First-principles data

Q: What does at 0 K, r2SCAN give for monoclinic RbKTeSe2 [Cm]?
A: The largest clamped electro-optic coefficient is 58.31 pm/V, the clamped Pockels figure of merit n³r maximised over direction is 1297.9 pm/V and the max. n³r^S/ε (ε parallel to the field) is 64.60 pm/V.

Q: What does r2SCAN+rVV10, from the Fermi surface give for BaGe [Cmcm]?
A: The mean plasma energy ħω_p is 1.80 eV.

Task: estimate the r2SCAN meta-GGA result for SrBrO2(ClO2) [Cm] (remark: without LO-TO splitting).
Answer: maximum zone-center phonon frequency (no LO-TO splitting) 814 cm-1

Task: estimate the TASK result for rhombohedral Ag2GeWO6 [R3].
Answer: TASK-calculated energy separation between the lowest direct gap and the fundamental gap 0.20 eV

When PdCl2 (Pnnm) is measured, the volume is 23.33 Å³/atom (diffraction).
Task: estimate the rev-vdW-DF2 result for gamma-PdCl2.
Answer: volume per atom 22 Å3/atom

Task: estimate the r2SCAN, from the optical spectrum result for YThP2 [R-3m].
Answer: free-carrier plasma frequency ωp 4.66 eV

Task: estimate the r2SCAN meta-GGA result for orthorhombic Ce2Ni2Sn [Immm].
Answer: calculated density 8.12 g/cm3, energy relative to the most stable decomposition products 53 meV atom⁻¹, cohesive energy Ec 4.60 eV/atom and D(EF) 1.20 per eV per atom

Task: estimate the r2SCAN+rVV10 result for monoclinic BiCl2F [P21/m].
Answer: calculated density 5.91 g/cm3, energy relative to the most stable decomposition products 3 meV atom⁻¹ and cohesive energy Ec 3.21 eV/atom

Q: What does r2SCAN+rVV10 give for orthorhombic NaMnSb [Cmcm]?
A: The volume per atom is 24 Å3/atom.

Q: What does DFT (PBEsol) give for tetragonal Li2HgBr4 [I-42m]?
A: The ΔHf is -1.1 eV/atom.

Measurements on Sr3(PO4)2 (R-3m) find a volume of 12.69 Å³/atom (diffraction).
Task: estimate the r2SCAN+rVV10 result for α-Sr3(PO4)2 [R-3m].
Answer: volume per atom 13 Å3/atom

Q: What does r2SCAN meta-GGA give for rhombohedral PdAgH [R3m]?
A: The logarithmic average phonon frequency ω_log is 20.6 meV, the clean-limit London penetration depth (r2SCAN) is 35 nm, the clean-limit coherence length (r2SCAN) is 9500 nm and the r2SCAN-calculated λ × mean-squared phonon energy is 1091 meV².

Q: What does r2SCAN+rVV10 give for KSi4(SeH)3Se7 [R3]?
A: The calculated density is 3.02 g/cm3 and the cohesive energy Ec is 3.48 eV/atom.

In experiments on LiF (Fm-3m), the electronic permittivity is 1.91 (squared refractive index extrapolated from visible to infinite wavelength).
Task: estimate the r2SCAN meta-GGA result for zinc-blende LiF [F-43m].
Answer: electronic dielectric constant 1.84

Measurements on LiInTe2 (tetragonal, I-42d) find a density of 4.87 g/cm³.
Task: estimate the r2SCAN+rVV10 result for tetragonal LiInTe2 [I41/amd].
Answer: calculated density 5.75 g/cm3, cohesive energy Ec 2.95 eV/atom and D(EF) 0.217 per eV per atom

Task: estimate the r2SCAN with spin-orbit coupling result for monoclinic HfSeS2 [Pm].
Answer: αR (VBM, r2SCAN) 0.65 eV Å and ΔE_valley (VBM, r2SCAN) 0.000 meV

Measurements on TlYSe2 (monoclinic) find a density of 6.34 g/cm³ (X-ray).
Task: estimate the r2SCAN meta-GGA result for TlYSe2 [R3m].
Answer: calculated density 6.38 g/cm3, energy relative to the most stable decomposition products 19 meV atom⁻¹ and cohesive energy Ec 4.41 eV/atom

As measured, BeGeN2 (Pmc21) has a band gap of 4.9 eV (powder, diffuse reflectance).
Q: What does HSE06 hybrid DFT give for orthorhombic BeGeN2 [Pmc21]?
A: The calculated band gap is 4.8 eV.

Q: What does r2SCAN meta-GGA give for orthorhombic LiZnAl [Imma]?
A: The calculated density is 3.34 g/cm3, the energy relative to the most stable decomposition products is 33 meV atom⁻¹, the cohesive energy Ec is 2.36 eV/atom and the D(EF) is 0.19 per eV per atom.

Q: What does r2SCAN meta-GGA give for tetragonal BaPbCl4 [P4/mmm]?
A: The total magnetic moment per atom is 0.0 Bohr magnetons per atom.

Task: estimate the r2SCAN meta-GGA result for rhombohedral B2SeS [R-3m].
Answer: total magnetic moment per atom 0.0 Bohr magnetons per atom

Task: estimate the r2SCAN meta-GGA result for monoclinic BaSrMg2S4 [Cm].
Answer: volume per atom 25 Å3/atom

Task: estimate the r2SCAN with independent particles and HSE06's gap, at 589 nm result for α-LiAlO2 [R-3m] (gap: HSE06, wavelength: 589, thickness: 500).
Answer: sub-direct-gap refractive index n(589 nm) 1.68 and birefringence at 589 nm (if below the direct band gap) 0.020

Task: estimate the rev-vdW-DF2 result for orthorhombic HfTiF8 [Cmmm].
Answer: calculated density 4.87 g/cm3 and energy relative to the most stable decomposition products 85 meV atom⁻¹

Task: estimate the r2SCAN+rVV10 result for monoclinic NaAsSe2 [Cc].
Answer: calculated density 4.13 g/cm3, energy relative to the most stable decomposition products -34 meV atom⁻¹ and cohesive energy Ec 3.04 eV/atom

Task: estimate the r2SCAN meta-GGA result for tetragonal LiAuIn4 [P4/nbm].
Answer: total magnetic moment per atom 0.0 Bohr magnetons per atom

When MgSb2O4 (P42/mbc) is measured, the density is 5.09 g/cm³.
Q: What does r2SCAN+rVV10 give for tetragonal MgSb2O4 [P42/mbc]?
A: The calculated density is 5.22 g/cm3, the energy relative to the most stable decomposition products is -43 meV atom⁻¹ and the cohesive energy Ec is 4.64 eV/atom.

Q: What does HSE06 hybrid DFT give for triclinic NaSb3O4I2 [P1]?
A: The calculated lowest direct bandgap is 3.39 eV.

Q: What does HSE06 hybrid DFT give for Sn3P4O12F6 [P-1]?
A: The calculated lowest direct bandgap is 3.31 eV.

Task: estimate the r2SCAN meta-GGA result for tetragonal Lu6YOs3 [P4mm].
Answer: calculated density 11.81 g/cm3, energy relative to the most stable decomposition products 66 meV atom⁻¹, cohesive energy Ec 5.70 eV/atom and D(EF) 0.52 per eV per atom

Q: What does r2SCAN+rVV10 give for K2InNbS4 [I-42m]?
A: The ΔHf is -1.2 eV/atom.

Q: What does r2SCAN, for the best-conducting or the mean polarisation give for cubic LiMg2Ga [Fm-3m]?
A: The energy of the lowest-lying plasmon mode for the most conducting or the mean polarization is 12.21 eV.